DFT results

We ran r2SCAN+rVV10 on HfZrTi2Ni4Ge4 (space group Pm) and found that its formation energy from the elements is -0.79 eV atom⁻¹.

We ran rev-vdW-DF2 on Ge3SSe5 (space group P3m1) (keeping the Sn3SSe5 lattice) and found that its density of states N(E) averaged over approximately E_F ± 0.2 eV is 0.527 states/eV per atom.

We ran r2SCAN+D3(BJ)-ATM on MgBe2ZnSe4 (space group P-42m) and found that its orientationally averaged electronic relative permittivity ε_r,∞ is 5.451, its isotropically averaged refractive index n(λ → ∞) is 2.335 and its linear birefringence (e-ray index minus o-ray index) is 0.023.

We ran MACE-MPA-0 (machine-learned potential) on NbFeNiSi2 (space group I-4m2) and found that its G_H is 87.06 GPa, its Young's modulus (Voigt–Reuss–Hill average) is 229.3 GPa, its elastic stiffness coefficient c11 is 288.0 GPa, its elastic stiffness coefficient c12 is 149.8 GPa, its elastic stiffness coefficient c13 is 172.2 GPa and its elastic stiffness coefficient c33 is 320.6 GPa.

When Li3VS2Se2 (space group Cmm2) is calculated with LDA, the conduction-band effective mass is 2.04 m0.

When CuCdAs (space group P63mc) (keeping the CuZnAs lattice) is calculated with r2SCAN (remark: without LO-TO splitting), the ω_max(Γ) is 254 cm-1.

When Cs2S (Pnma) is measured, the volume is 39.93 Å³/atom (diffraction). We ran r2SCAN on Cs2S (space group Fm-3m) and found that its V/N is 45.4 Å^3/atom.

We ran r2SCAN on D019 Ni3In and found that its V/N is 12.7 Å^3/atom.

We ran PBEsol on NbAs2 (space group C2/m) ((100) biaxial strain, ε = +1.5%) and found that its lowest Γ-point phonon frequency excluding acoustic modes (imaginary reported as negative) is 126.5 cm-1.

We ran r2SCAN on Pt2Ni2CuRu3 (space group Fmmm) ((001) biaxial strain, ε = +2%) (remark: without LO-TO splitting) and found that its ω_max(Γ) is 252 cm-1.

When RhTaO4 (space group I41md) is calculated with LDA, the V/N is 10.9 Å^3/atom.

When LuInN2 (space group I41/amd) is calculated with r2SCAN, the lowest Γ-point phonon frequency excluding acoustic modes (imaginary reported as negative) is 117.7 cm-1, the directionally averaged lattice thermal conductivity κ_L at room temperature is 12.71 W m⁻¹ K⁻¹, the lattice thermal conductivity perpendicular to the c axis at room temperature is 12.18 W m⁻¹ K⁻¹, the κ_L along the c axis at room temperature is 13.77 W m⁻¹ K⁻¹ and the average lattice thermal conductivity of the isotopically pure crystal at room temperature is 12.72 W m⁻¹ K⁻¹.